First-principles data

Calculations on CoNi2Pt3Cu6 in C2/m with EAM (force field) yield a bulk modulus of 154 GPa. Calculations on Mg₂Ca₂AsSe₂Cl in Imm2, no. 44 with HSE03 yield a calculated band gap of 2.1 eV. With evGW@r2SCAN, we obtain for KCs₂Cl₃ in P3̄m1, no. 164 (in the Cs₂KBr₃ lattice) a calculated smallest direct gap of 8.395 eV. With DFT (PBEsol), we obtain for Sn₂CdZnP₃As in P1, no. 1 ((001) plane strained biaxially by +2%) a volume of 25 Å³ per atom. With r2SCAN meta-GGA, we obtain for LaLuC₂ in R3̄m, no. 166 (in the LuLaO₂ lattice) a resistivity times mean free path, ρλ (along c) of 6.540 10⁻¹⁶ Ω m². Calculations on HfZrSe₂Te₂ in P2/m, no. 10 with r2SCAN+rVV10 yield a calculated band gap of 0.0 eV. With HSE12s, we obtain for CuLi₄NCl₂ in Immm, no. 71 a calculated band gap of 2.7 eV. With SevenNet-0+D3(BJ) (machine-learned potential), we obtain for Al₂ZnSrO₅ in C2, no. 5 a lowest optical phonon at the zone centre (negative if imaginary) of 43.52 cm⁻¹. With BEEF-vdW, we obtain for GaIn₂Ag₃Pd₃Pt₃ in Cmm2, no. 35 a formation energy of -0.3 eV per atom. With DFT (PBEsol), we obtain for magnesium scandium selenide spinel (remark: without LO-TO splitting) a highest zone-center phonon of 296 cm⁻¹. With HSE06 hybrid DFT, we obtain for WCuS₄ in P2/c, no. 13 a calculated band gap of 0.0 eV. With DD-r2SCANH+SOC, we obtain for ordered GaTe₀.₅Se₀.₅ in P6̄m2, no. 187 (uniaxial [112̄0] strain of -1.2%) a calculated smallest direct gap of 1.226 eV. Experiment gives GaTe0.5Se0.5 (alloy, monoclinic, C2/m) a band gap of 1.8 eV (nanostructure, photoluminescence). Calculations on D019 GaFe₃ (uniaxial [0001] strain of +0.8%) with HSE06 hybrid DFT (remark: doubtful) yield a volume of 13 Å³ per atom. Experiment gives unstrained GaFe3 (Pm-3m) a volume of 12.45 Å³/atom (diffraction). With SevenNet-l3i5 (machine-learned potential), we obtain for Zn₄BeS₃Te₂ in R3m, no. 160 a volume of 23 Å³ per atom. Calculations on Au₄PdY in F4̄3m, no. 216 with DFT (PBEsol) yield a Drude plasma energy (mean over directions) of 4.495 eV, a resistivity times mean free path, ρλ (mean over directions) of 13.81 10⁻¹⁶ Ω m², a Poisson's ratio (Hill average) of 0.354, a longitudinal speed of sound in a polycrystal of 3.806 km/s, a transverse speed of sound in a polycrystal of 1.810 km/s and an elastic Debye temperature of 228.8 K. With rVV10, we obtain for Sn₂P₂Te₅ in P3̄m1, no. 164 (in the Ge₂P₂Te₅ lattice) a lowest optical phonon at the zone centre (negative if imaginary) of -70.12 cm⁻¹. With r2SCAN0+SOC, we obtain for Al₂In₃Sb₂As₃ in R3m, no. 160 (+2% [11̄00] uniaxial strain, lateral dimensions fixed) a calculated smallest direct gap of 0.802 eV, an energy relative to the unstrained cell of 3.978 meV/atom and a uniaxial stress, positive in tension of 2.220 GPa. With r2SCAN meta-GGA, we obtain for NiGe in Pmmn (on the lattice of NiSi) a calculated band gap of 0.0 eV. With HSE06 hybrid DFT, we obtain for ordered Sn₀.₂₅Ge₁.₇₅C in P3m1, no. 156 (+1% [112̄0] uniaxial strain, lateral dimensions fixed) a density of states within about 0.4 eV of the Fermi level of 0.111 states/eV per atom, an energy relative to the unstrained cell of 1.021 meV/atom and a uniaxial stress, positive in tension of 1.971 GPa. Calculations on BeCN₂ in I4̄m2, no. 119 with evGW0@PBEsol yield a calculated smallest direct gap of 6.360 eV. Calculations on HfCaN₂ in R3̄m, no. 166 with HSE06 hybrid DFT yield a calculated smallest direct gap of 2.359 eV. With DFT (PBEsol), we obtain for chalcopyrite SnMgAs₂ in I4̄2d, no. 122 a lowest optical phonon at the zone centre (negative if imaginary) of 56.68 cm⁻¹, a mean lattice thermal conductivity at 300 K of 8.601 W/(m K), a lattice thermal conductivity across the c axis at 300 K of 8.481 W/(m K), a lattice thermal conductivity along the c axis at 300 K of 8.840 W/(m K) and a mean lattice thermal conductivity at 300 K with a single isotope of each element of 8.730 W/(m K). Calculations on ordered Sn₀.₂₅Si₀.₁₂₅Ge₀.₆₂₅ in Cm, no. 8 ((001) plane strained biaxially by +3%) with HSE06 hybrid DFT yield a volume of 26 Å³ per atom. With r2SCAN meta-GGA, we obtain for Ru₅TaSi₄ in P4/mmm, no. 123 (at 2 GPa) a lattice constant a of 2.906 Å, a lattice constant c of 15.28 Å, a density of 10.28 g/cm³, a mean distance to the nearest neighbour of 2.510 Å, a shortest distance from Si to its first shell of neighbours of 2.452 Å and a longest distance from Si to its first shell of neighbours of 2.566 Å.